First-principles data

Ga1 S3 Y4 (space group I4/mmm, #139) was studied in r2SCAN, where its V/N equals 22 Å³/atom.
stannite Cu2ZnSiTe4 was studied in r2SCAN, where its V/N equals 27 Å³/atom.
B1 Mg2 O5 Ti1 (space group Pbam, #55) was studied in r2SCAN, where its V/N equals 10 Å³/atom.
ordered BeGeSb1.5P0.5 (space group C2, #5) was studied in r²SCAN+rVV10, where its V/N equals 23 Å³/atom.
Within r2SCAN, Ac1 Al3 (space group P6_3/mmc, #194) is found to have a V/N of 24 Å³/atom.
As1 Cr1 Ni1 (space group P-62m, #189) was studied in r2SCAN, where its V/N equals 13 Å³/atom. Measurements on it find a volume of 13.09 Å³/atom (diffraction).
Ba1 Pd1 Si2 (space group Pmmn, #59) was studied in r2SCAN, where its V/N equals 23 Å³/atom.
Within r2SCAN, ZrRuCu (space group Cmcm) is found to have a V/N of 16 Å³/atom.